Calculated properties

Calculations on KZnF3 (Pm-3m) (on the lattice of KCdF3) with DFT (PBEsol) (remark: doubtful) yield a m_h* (harmonic average over directions) of 1.534 m_0.
With revPBE, we obtain for monoclinic NbTi3O8 (C2/m) (under uniaxial strain of +2.4% in the [100] direction, other dimensions fixed) a theoretical band gap of 0.0 eV.
Calculations on β-quartz SiO2 (uniaxial [1-100] strain of -1.5%) with BKS (force field) yield a strain energy E_s of 1.292 meV atom⁻¹ and a uniaxial stress σ (positive in tension) of -1.962 GPa.
With DFT (r2SCAN), we obtain for antiperovskite Mn3GaC a density of states N(E) averaged over approximately E_F ± 0.2 eV of 0.577 states/eV per atom, a spin polarisation near the Fermi level of -20.39 % and a maximum local spin moment of 2.970 μB. Experiment gives it an ordered moment of 1.8 μB (for Mn, in the antiferromagnetic state, by neutron diffraction).
Calculations on tetragonal ZrAlC2 (P4/mmm) with TPSS yield a formation energy from the elements of -0.1 eV/atom.
Calculations on orthorhombic ZrHfSiGe (Pmmm) (lattice parameters set to ZrTiSiGe values) with DFT (r2SCAN) yield a ⟨d_NN⟩ of 2.685 Å and an avg. NN distance at the Hf site (12 neighbors) of 2.922 Å.
With SCAN, we obtain for cubic Sn4Ge3C (P-43m) a formation energy from the elements of 0.4 eV/atom.
With DFT-LDA, we obtain for LiAg7 (Fm-3m) a lattice parameter along the a axis of 7.961 Å, a ρ of 10.03 g/cc, a ⟨d_NN⟩ of 2.815 Å, a shortest Ag nearest-neighbour distance of 2.815 Å and a longest Ag–neighbour distance in the first coordination sphere of 2.815 Å.
Calculations on magnetite (Fe3O4) with SevenNet-0 (machine-learned potential) yield an average volume per atom of 11 A^3/atom. Experiment gives it a volume of 10.56 Å³/atom (diffraction).
Calculations on trigonal Ti4Nb2CN5 (P-3m1) with MACE-MPA-0 (machine-learned potential) (remark: without LO-TO splitting) yield a highest-frequency Γ mode without LO–TO splitting of 649 cm⁻¹.
With MACE-MPA-0 (machine-learned potential), we obtain for tetragonal RuCo4Si10 (I4/mmm) a formation energy from the elements of -0.4 eV/atom.
Calculations on rhombohedral Na2TaNbSe6 (R3) with SevenNet-0 (machine-learned potential) (remark: without LO-TO splitting) yield a highest-frequency Γ mode without LO–TO splitting of 266 cm⁻¹.
With MACE-MPA-0 (machine-learned potential), we obtain for tetragonal Pb2HfSnO6 (P4/mmm) a formation energy from the elements of -2.1 eV/atom.
With RPBE, we obtain for monoclinic SnSi5Ge5C (Pm) a density of states N(E) averaged over approximately E_F ± 0.4 eV of 0.114 states/eV per atom.
With GFN1-xTB (tight binding), we obtain for trigonal GaIn5N6 (P3m1) (uniaxial [0001] strain of +1.2%) an average volume per atom of 17 A^3/atom.
Calculations on orthorhombic NbVO4 (Cmmm) with DFT (PBE) yield a density of states N(E) averaged over approximately E_F ± 0.2 eV of 0.557 states/eV per atom, a spin polarisation near the Fermi level of 84.66 % and a maximum local spin moment of 1.595 μB.
Calculations on stannite Cu2HgSiTe4 (I-42m) with DFT (PBE) (remark: doubtful: the gap is so narrow that the bands may be crossed or inverted) yield a theoretical E_g (direct) of 0.112 eV.
Calculations on monoclinic Ti2TaNb3N6 (Cm) (-1.2% (100) biaxial strain) with DFT (PBE) yield a lattice parameter along the a axis of 13.53 Å, a unit-cell parameter b of 3.042 Å, a lattice parameter c of 6.117 Å, a ρ of 8.651 g/cc, a ⟨d_NN⟩ of 2.130 Å and a shortest Ta nearest-neighbour distance of 2.123 Å.
With DFT (PBE), we obtain for rhombohedral Cd2PCl (R-3m) a ρ of 5.226 g/cc, a ⟨d_NN⟩ of 2.770 Å, a lattice parameter along the a axis of 4.047 Å, a lattice parameter c of 19.57 Å and an avg. NN distance at the P site (6 neighbors) of 2.677 Å.
Calculations on zinc-blende CdSe (F-43m) (+3% uniaxial strain along [001]) with B3LYP yield a theoretical band gap of 1.5 eV. Experimentally, unstrained CdSe (cubic, F-43m) has a band gap of 1.77 eV (0 K value).
Calculations on rhombohedral ordered In0.5Ga0.5S (R3m) with MACE-MPA-0+D3(BJ) (machine-learned potential) yield an elastic stiffness constant C44 of 7.33 GPa and a Poisson's ratio (Voigt–Reuss–Hill average) of 0.221.
Calculations on B6Sb (R-3m) with PET-MAD-S 1.6+D3(BJ) (machine-learned potential) yield an elastic stiffness constant C44 of 132.6 GPa, a Poisson's ratio (Voigt–Reuss–Hill average) of 0.182, a polycrystalline longitudinal elastic wave velocity v_l of 9.236 km s⁻¹, a S-wave velocity of the polycrystalline material of 5.757 km s⁻¹ and a Debye temperature (elastic) of 872.5 K.
Calculations on monoclinic SnGeSiO6 (P2) with DFT (PBE) yield an effective mass of electrons of 0.49 m_0.
With RPBE, we obtain for tetragonal ordered Hf0.5Zr0.5O2 (P-4m2) (at a pressure of 12 GPa) a theoretical band gap of 4.3 eV.
Calculations on PbCdSeTe (R3m) (+1.6% uniaxial strain along [0001]) with DFT (r2SCAN) yield a strain energy E_s of 1.068 meV atom⁻¹ and a uniaxial stress σ (positive in tension) of 0.741 GPa.
With PET-OMat-S (machine-learned potential), we obtain for rhombohedral HgZnSSe (R3m) (+1.5% (0001) biaxial strain) an average volume per atom of 26 A^3/atom.
Calculations on WC-type NbN with DFT (PBE) yield a S-wave velocity of the polycrystalline material of 5.135 km s⁻¹ and a Debye temperature (elastic) of 762.2 K. When NbN (hexagonal epsilon-NbN, P63/mmc) is measured, the transverse speed of sound is 4.91 km/s (ceramic, 300 K, ultrasonic interferometry). When NbN (phase not stated) is measured, the Debye temperature is 309 K.
Calculations on orthorhombic CoCu (Pmm2) with MEAM (force field) yield a Voigt–Reuss–Hill shear modulus of 66.77 GPa, a polycrystalline Young's modulus (Hill) of 176.9 GPa, a Poisson's ratio (Voigt–Reuss–Hill average) of 0.325, a polycrystalline longitudinal elastic wave velocity v_l of 5.424 km s⁻¹, a S-wave velocity of the polycrystalline material of 2.764 km s⁻¹ and a Debye temperature (elastic) of 406.9 K.
Calculations on orthorhombic ordered Zr0.25Ti0.75Si2 (C222) with DFT (PBEsol) yield a longest Si–neighbour distance in the first coordination sphere of 3.293 Å.
With DFT (PBEsol), we obtain for tetragonal Cs2NaInI6 (P4/mmm) (at a pressure of 1 GPa) an average volume per atom of 41 A^3/atom.
Calculations on Ni2Cu3 (C2/m) (+2.4% biaxial strain in the (001) plane) with DFT (PBE) yield a strain energy E_s of 8.142 meV atom⁻¹ and an average in-plane stress (σ_xx + σ_yy)/2 (tensile > 0) of 4.538 GPa.
With DFT (PBE), we obtain for wurtzite AlSb (P6_3mc) a formation energy from the elements of -0.2 eV/atom. Experimentally, AlSb (F-43m) has a formation enthalpy of -50.4 kJ/mol.